Computed values

HfTiSi₂ [#26] by PBEsol => cell volume per atom 15.7 Å^3/atom
PbSnTi₂O₆ [#123] by PBEsol => cell volume per atom 12.0 Å^3/atom
CaMg₁₄Nb [#187] by PBEsol => cell volume per atom 22.7 Å^3/atom
ScOs2 [P63/mmc], +0.5% uniaxial strain along [1-100] by r2SCAN => cell volume per atom 16.6 Å^3/atom
GaTa [#65] by PBEsol => cell volume per atom 16.2 Å^3/atom
GeSiO₄ [#113], +1% [001] uniaxial strain by PBEsol => cell volume per atom 8.6 Å^3/atom
R8 Si [#148], under 2.5 GPa by EDIP (force field) (remark: doubtful: it relaxed to a cell whose proportions differ from the given one's by over 8%) => cell volume per atom 18.1 Å^3/atom [observed: Si (Fd-3m) at ambient pressure: volume 20.02 Å³/atom (298 K, diffraction)]
2H-WS₂, -1.5% (0001) biaxial strain by GFN1-xTB (tight binding) => cell volume per atom 16.7 Å^3/atom [observed: unstrained WS2 (P63/mmc): volume 17.68 Å³/atom (diffraction)]